First-principles data

LiAgI2 in P3m1 by DFT-r2SCAN → atomic volume 34.3 Å³/atom
rhombohedral V3Ru4Si in R-3m, #166 by DFT-r2SCAN → atomic volume 13.1 Å³/atom
Ba3P2S8 in P-3m1 by DFT-r2SCAN → atomic volume 25.9 Å³/atom
orthorhombic HfGe in Pnma, #62 by DFT-r2SCAN → atomic volume 18.1 Å³/atom
trigonal Ba6N3Br2Cl in P-3m1, #164 by r2SCAN+rVV10 → atomic volume 28.3 Å³/atom
rhombohedral Sr2BN2Br in R-3m, #166 by DFT-r2SCAN → atomic volume 21.7 Å³/atom
cubic NaH (sodium hydride) in Fm-3m, #225 by r2SCAN+rVV10 → atomic volume 13.6 Å³/atom; vs observed: volume 14.53 Å³/atom (diffraction)
C15 YIr2 in Fd-3m, #227 by DFT-PBEsol → atomic volume 17.5 Å³/atom; vs observed: volume 17.58 Å³/atom (diffraction)
tetragonal CuAuSn in I4/mmm, #139 by r2SCAN+rVV10 → atomic volume 17.8 Å³/atom
Sc4C3 in I-43d by r2SCAN+rVV10 → atomic volume 13.2 Å³/atom
tetragonal Ti2MoPb in P4/mmm, #123 by DFT-r2SCAN → atomic volume 17.8 Å³/atom
cubic Zn3MnSe4 in P-43m, #215 by DFT-r2SCAN → atomic volume 23.4 Å³/atom